Simulation summary

Crystal & Symmetry & Case & Method & Remark & Result & measured \\
\hline
iron cobalt silver silicide (Fe$_2$Co$_4$AgSi) & R-3m, rhombohedral & - & DFT-PBE & - & average DOS within approximately ±0.2 eV of the Fermi level 0.498 states/eV per atom; spin polarisation near the Fermi level -12.65 %; largest local spin magnetic moment μ$_{spin}$ 2.785 μ_B & - \\
rubidium niobium sulfide (RbNbS$_3$) & Amm2, orthorhombic & - & DFT-PBEsol & - & frequency of the lowest Γ-point optical mode (negative values denote imaginary frequencies) 80.44 cm-1 & - \\
ordered InP$_{0.2}$As$_{0.8}$ & R3m, rhombohedral & +3.38% shear deformation between [11-20] and [1-100] & DFT-PBEsol & - & calculated VBM–CBM gap 0.00 eV & - \\
TaSi$_4$C$_5$ & P3m1, trigonal & - & DFT-r2SCAN & - & formation energy from the elements -0.18 eV/atom & - \\
tungsten molybdenum nitride (W$_2$Mo$_5$N$_7$) & P-6m2, hexagonal & (0001) biaxial strain, ε = +3% & rev-vdW-DF2 & - & calculated VBM–CBM gap 0.00 eV & - \\
MnZr2MoB8 & Pmmm & - & DFT-PBEsol & - & V/N 9.1 Å³/atom & - \\
LaBiAl2O6 & R32 & +3% biaxial strain in the (0001) plane, other dimensions held & optB88-vdW & - & calculated VBM–CBM gap 2.54 eV & - \\
niobium molybdenum selenide (NbMoSe$_4$) & P-6m2, hexagonal & (0001) biaxial strain, ε = -2.4% & DFT (LDA) & - & average DOS within approximately ±0.2 eV of the Fermi level 0.499 states/eV per atom & - \\
ordered Sn$_{0.5}$Ge$_{0.5}$O$_2$ & Pnc2, orthorhombic & (001) biaxial strain, ε = +3% & rev-vdW-DF2 & - & calculated VBM–CBM gap 0.71 eV & - \\
cadmium indium aluminum oxide (CdInAlO$_4$) & R3m, rhombohedral & +2% uniaxial strain parallel to [0001] & DFT-PBE & doubtful: the differences between the cells may be largely numerical noise or rounding & directional harmonic mean hole mass ⟨1/m$_h$*⟩⁻¹ 2.736 m₀ & - \\
K2NiO2 & I4/mmm & - & DFT-PBE & - & largest local spin magnetic moment μ$_{spin}$ 1.164 μ_B & - \\
Al$_6$P$_5$As & P3m1, trigonal & (0001) biaxial strain, ε = -1% & DFT-PBEsol & without LO-TO splitting & top zone-centre optical mode 477 cm-1 & - \\
ordered Ge$_{0.5}$Si$_{2.5}$N$_4$ & I-4, tetragonal & (001) biaxial strain, ε = +0.8% & PET-OMat-S+D3(BJ) (machine-learned potential) & - & V/N 10.0 Å³/atom & - \\
CSi$_5$ & I-4m2, tetragonal & - & PET-OMat-S (machine-learned potential) & - & V/N 16.7 Å³/atom & - \\
PbGeSSe & Pmc21 & -1.5% biaxial strain in the (010) plane, other dimensions held & HSE06@PBE & - & calculated VBM–CBM gap 1.14 eV & - \\
AgIn2 & P6/mmm & - & DFT-PBE & - & crystallographic density D$_x$ 7.801 g/cm3; average nearest-neighbor distance 3.024 angstrom; lattice parameter a 5.233 angstrom; unit-cell parameter c 3.030 angstrom; average of the 11 shortest interatomic distances from the In site 3.218 angstrom & - \\
yttrium scandium indium nitride (YScInN$_3$) & Imm2, orthorhombic & - & rSCAN & doubtful: it includes the strain energy of another functional's geometry & formation energy from the elements -1.32 eV/atom & - \\
iron nickel boride (FeNiB$_2$) & I-4m2, tetragonal & (100) biaxial strain, ε = +3.6% & DFT-PBE & - & average DOS within approximately ±0.2 eV of the Fermi level 0.592 states/eV per atom; spin polarisation near the Fermi level -18.33 %; largest local spin magnetic moment μ$_{spin}$ 1.466 μ_B; strain energy per atom 24.03 meV/atom; mean in-plane stress σ$_∥$ (positive = tensile) 12.93 GPa & - \\
ordered Mg$_{0.75}$Zn$_{0.25}$Te & Cmmm, orthorhombic & - & DFT-PBEsol & - & V/N 25.3 Å³/atom & - \\
Si$_8$Ge$_7$C & F-43m, cubic & (001) biaxial strain, ε = -1% & PET-MAD-S 1.6 (machine-learned potential) & - & V/N 19.5 Å³/atom & - \\
magnesium iodide & - & free-standing 2D crystal, uniaxial strain of +1.6% in the sheet plane, transverse to the shortest primitive vector & MS2 & - & frequency of the lowest Γ-point optical mode (negative values denote imaginary frequencies) 61.21 cm-1 & - \\
scandium cobalt carbide (Sc$_3$CoC$_4$) & Immm, orthorhombic & (001) biaxial strain, ε = -1% & DFT-PBE & - & lattice parameter a 3.392 angstrom; cell length b 4.294 angstrom; unit-cell parameter c 12.02 angstrom; crystallographic density D$_x$ 4.585 g/cm3; average nearest-neighbor distance 1.863 angstrom; shortest center-to-vertex distance in the Co coordination polyhedron 2.057 angstrom & Sc3CoC4 (high-temperature orthorhombic, Immm): a = 3.395, b = 4.375, c = 11.997 Å (single crystal, 300 K, single-crystal X-ray diffraction, on the paper's own axes) \\
NbPO5 & P4/nmm & started as P4/nmm & DFT-PBEsol & - & V/N 12.1 Å³/atom & NbPO5 (P4/n): volume 11.97 Å³/atom (298 K, diffraction) \\
NiAs-type MgTe & P63/mmc & -1% biaxial strain in the (10-10) plane & BLYP & - & directional harmonic mean hole mass ⟨1/m$_h$*⟩⁻¹ 0.273 m₀; strain energy per atom 1.046 meV/atom; mean in-plane stress σ$_∥$ (positive = tensile) -0.747 GPa & - \\
bismuth(III) sulfide & - & free-standing 2D crystal, uniaxial strain of +3% parallel to the shortest primitive vector & DFT-PBEsol & doubtful & directional harmonic mean hole mass ⟨1/m$_h$*⟩⁻¹ 0.846 m₀ & - \\
Tl$_3$ClBr$_2$ & P-6m2, hexagonal & (0001) biaxial strain, ε = +2.4% & DFT-PBEsol & - & directional harmonic mean hole mass ⟨1/m$_h$*⟩⁻¹ 0.439 m₀ & - \\
Li$_2$Cd$_2$NSb & R3m, rhombohedral & - & SCAN & - & average DOS within approximately ±0.2 eV of the Fermi level 0.174 states/eV per atom & - \\
2H-elemental silver & - & - & DFT-PBE & - & average DOS within approximately ±0.2 eV of the Fermi level 0.286 states/eV per atom; average electron speed at the Fermi level 13.11 10⁵ m/s & - \\
zirconium niobium tungsten carbide (Zr$_2$Nb$_2$WC$_5$) & R-3m, rhombohedral & - & DFT-PBE & - & V/N 11.7 Å³/atom & - \\
ordered Hf$_{0.25}$Ti$_{0.75}$ & P4/mmm, tetragonal & +4.5% shear deformation between [110] and [001] & DFT-PBE & - & average nearest-neighbor distance 2.871 angstrom; shortest center-to-vertex distance in the Ti coordination polyhedron 2.838 angstrom; longest Ti–neighbour distance in the first coordination sphere 3.117 angstrom & - \\
TiWTe$_{4}$ & P$\bar{6}$m2 & on the lattice of NbWTe4 & LDA (VWN) & - & calculated VBM–CBM gap 0.00 eV & - \\
calcium orthostannate & Pbam, orthorhombic & - & DFT-r2SCAN & - & calculated VBM–CBM gap 3.46 eV & band gap 5.05 eV \\